Simulation summary

Task: estimate the DFT-HSE06 result for the V3Mo2Ru (110) surface (P4/mmm) (8.5-Å-thick slab) (remark: doubtful: it includes the strain energy of another functional's geometry).
Answer: surface energy per unit area 3.11 J/m²

Task: estimate the HISS+SOC result for the Pb3SnSe4 (010) surface (C2/m) (4.3-Å-thick slab).
Answer: calculated energy gap 1.77 eV

Q: What does DFT-r2SCAN give for the BaIrRhP2 (100) surface (I-4m2) (5.9-Å-thick slab)?
A: The N(E) within ~0.2 eV of EF is 0.489 states/eV per atom.

Q: What does DFT-PBEsol give for La2IrRhAu (Pm)?
A: The mean atomic volume is 22.5 Å³ per atom.

Q: What does r2SCAN+D3(BJ)-ATM give for PtCu3 (R-3m)?
A: The enthalpy of formation is -0.05 eV atom⁻¹.
In experiments on PtCu3 (Pm-3m), the formation enthalpy is -43.19 kJ/mol (powder, direct synthesis calorimetry).

Q: What does DFT-HSE06 give for the Pb3Sn2S4Se (100) surface (I4mm) (8.3-Å-thick slab)?
A: The valence band maximum below the vacuum level is 4.56 eV.

Task: estimate the r2SCAN+rVV10 result for Ba2MnO4 (I4/mmm) (remark: not the ground state).
Answer: mean atomic volume 14.4 Å³ per atom

Task: estimate the DFT-r2SCAN result for substitutional Pb on the In site in InGaAlN3 (P63mc) (1 in every 8 substituted).
Answer: substitution energy E_sub 2.66 eV